First-principles data

At the PET-OMat-S (machine-learned potential) level, Ni7Cu2 (space group P-31m) (at 12 GPa) shows an average volume per atom of 10.4 Å^3/atom.

According to PET-OMat-S (machine-learned potential), Ta$_{5}$C$_{3}$P$_{2}$ (space group R$\bar{3}$m, rhombohedral) (+3% uniaxial strain parallel to [0001]) has an average volume per atom of 13.2 Å^3/atom.

At the PBEsol level, InAl$_{5}$P$_{2}$As$_{4}$ (space group P3m1, trigonal) (biaxially strained by -0.5% in the (0001) plane) shows an average volume per atom of 22.7 Å^3/atom.

At the r2SCAN level, KInS$_{2}$ (space group Pna2$_{1}$, orthorhombic) (biaxially strained by +2% in the (100) plane) shows an average volume per atom of 29.3 Å^3/atom. Measurements on unstrained KInS2 (C2/c) find a volume of 27.91 Å³/atom (diffraction).

At the r2SCAN level, Ca$_{3}$Ir$_{2}$O$_{6}$ (space group R$\bar{3}$c, rhombohedral) shows an average volume per atom of 12.4 Å^3/atom.

According to PET-OMat-S (machine-learned potential), Y$_{2}$NiO$_{4}$ (space group I4/mmm, tetragonal) has an average volume per atom of 12.2 Å^3/atom.

According to N12, La2Ir4GeSi3 (space group P-4m2) (-2.4% biaxial strain in the (001) plane) has an average volume per atom of 16.9 Å^3/atom.

At the MACE-MPA-0 (machine-learned potential) level, FeCo5Cd2 (space group I4/mmm) shows an average volume per atom of 13.5 Å^3/atom.

According to SCAN+rVV10, NaBrF2 (space group R-3m) (at 15 GPa) has an average volume per atom of 13.7 Å^3/atom.

According to PBEsol, Al7Sb5As2 (space group R3m) (at 3 GPa) has an average volume per atom of 26.2 Å^3/atom.

According to PBEsol, AuSe (space group C2/c, monoclinic) has an average volume per atom of 21.8 Å^3/atom. In experiments on AuSe (C2/m), the volume is 23.02 Å³/atom (diffraction).

At the HSE06 level, Mg$_{2}$AsP$_{7}$ (space group P1, triclinic) (-2% uniaxial strain parallel to [001]) shows an average volume per atom of 19.8 Å^3/atom.

At the rVV10 level, GeH2Cl2 (space group C2/m) shows an average volume per atom of 20.8 Å^3/atom.

At the r²SCAN+D3(BJ) level, ZrSeHBr (space group R3m, rhombohedral) shows an average volume per atom of 19.0 Å^3/atom.

At the r2SCAN level, MnCr$_{4}$Ir$_{4}$ (space group Imm2, orthorhombic) (remark: not the ground state; doubtful) shows an average volume per atom of 13.7 Å^3/atom.

According to PET-OMat-S (machine-learned potential), CsBiSSe (space group R3m, rhombohedral) has an average volume per atom of 33.1 Å^3/atom.

At the PBEsol level, La$_{4}$Ge$_{2}$SSe (space group Imma, orthorhombic) (Imma-type order, 46% pairs of dissimilar atoms) shows an average volume per atom of 27.9 Å^3/atom.

According to LDA, Pt4Ni (space group I4/mmm) has an average volume per atom of 13.8 Å^3/atom.

At the PET-OMAD-S (machine-learned potential) level, chalcopyrite ZnSnAs$_{2}$ (+1.6% uniaxial strain parallel to [110]) shows an average volume per atom of 25.2 Å^3/atom. As measured, unstrained ZnSnAs2 (I-42d) has a volume of 25.04 Å³/atom (diffraction).

At the PBEsol level, La$_{2}$Fe$_{4}$AsPN$_{2}$ (space group Amm2, orthorhombic) (spin polarisation off) shows an average volume per atom of 13.5 Å^3/atom.

At the PBEsol level, FrKScAgCl$_{6}$ (space group F$\bar{4}$3m, cubic) shows an average volume per atom of 27.2 Å^3/atom.

According to rev-vdW-DF2, CdSnS (space group Cmcm, orthorhombic) (pressure: 1 GPa) has an average volume per atom of 24.1 Å^3/atom.

According to HSE06, Ba$_{4}$Bi$_{2}$S (space group I4/mmm, tetragonal) has an average volume per atom of 44.7 Å^3/atom.

At the SevenNet-l3i5 (machine-learned potential) level, AgCu$_{2}$SbSe$_{4}$ (space group I$\bar{4}$2m, tetragonal) shows an average volume per atom of 24.9 Å^3/atom.